DFT results

compound, space group, system, method, remark, result, experimental value
SnPtO₄ (tin platinum oxide), "I4₁md, No. 109", -, r²SCAN+rVV10, -, me* 0.46 m_e, -
ScYPt2, P4/mmm, -, HSE, -, heat of formation -1.3 eV/atom, -
CsGaS₂ (cesium gallium sulfide), "C2, No. 5", -, LDA, doubtful, heat of formation -1.2 eV/atom, -
PtAlO2, R-3m, -, rVV10, -, atomic volume 11 Å³/atom, -
Cd₂InGa₃O₈ (cadmium indium gallium oxide), "R-3m, No. 166", -, GGA-PBEsol, -, softest optical mode frequency at q = 0 (negative if unstable) 107.9 cm-1; average high-frequency dielectric constant 4.794; lattice thermal conductivity (κxx + κyy + κzz)/3 at 300 K 11.28 W/m·K; in-plane (⊥ c) lattice thermal conductivity at 300 K 10.03 W/m·K; c-axis lattice thermal conductivity at 300 K 13.79 W/m·K; isotropic average of the lattice thermal conductivity tensor at 300 K in the absence of isotopic disorder 11.41 W/m·K, -
MgZnS₂ (magnesium zinc sulfide), "R3m, No. 160", (0001) in-plane biaxial strain of -1.5%, TM, -, strain energy 3.922 meV per atom; mean in-plane stress σ∥ (positive = tensile) -2.073 GPa, -
double perovskite F₆InNaRb₂, -, -, r²SCAN, without LO-TO splitting, highest phonon wavenumber at q = 0 (without LO–TO splitting) 514 cm-1, -
Zr-Cr-Cu-Ir compound Zr₆Cr₃CuIr₂, "Cmmm, No. 65", -, SevenNet-0 (machine-learned potential), -, heat of formation -0.3 eV/atom, -
3R-MoSe2, R3m, +1.2% biaxial strain in the (0001) plane, r²SCAN+D3(BJ), -, calculated band gap 0.9 eV, "MoSe2 (R3m): optical gap 1.54 eV (nanostructure, 1 layer, photoluminescence)"
SSe₃Tl₃V, "R3m, No. 160", -, PET-OMat-S (machine-learned potential), -, polycrystalline shear wave velocity 1.028 km/s; Debye temperature (elastic) 110.5 K, -
In₂Bi₂Se₅ (indium bismuth selenide), "P-3m1, No. 164", (0001) in-plane biaxial strain of -4.5%, BEEF-vdW, -, strain energy 26.29 meV per atom; mean in-plane stress σ∥ (positive = tensile) -3.441 GPa, -
Pd-Ag compound PdAg₅, "Cmmm, No. 65", (100) in-plane biaxial strain of +2.4%, GGA-PBEsol, without LO-TO splitting, highest phonon wavenumber at q = 0 (without LO–TO splitting) 178 cm-1, -
Al₃As₃GaSb, "P3m1, No. 156", -, r²SCAN, -, atomic volume 24 Å³/atom, -
Al₃BGaP₅, "R3m, No. 160", (0001) in-plane biaxial strain of +2%, GGA-PBEsol, -, strain energy 8.633 meV per atom; mean in-plane stress σ∥ (positive = tensile) 3.617 GPa, -
BeCaN₄Si₂, "I-4, No. 82", -, SevenNet-0 (machine-learned potential), -, atomic volume 11 Å³/atom, -
W-Nb compound W₄Nb, "P-1, No. 2", -, r²SCAN, -, DOS near EF (about ±0.4 eV) 0.389 states/eV per atom; maximum zone-centre phonon frequency ω_max of the modelled cell 278.2 cm-1, -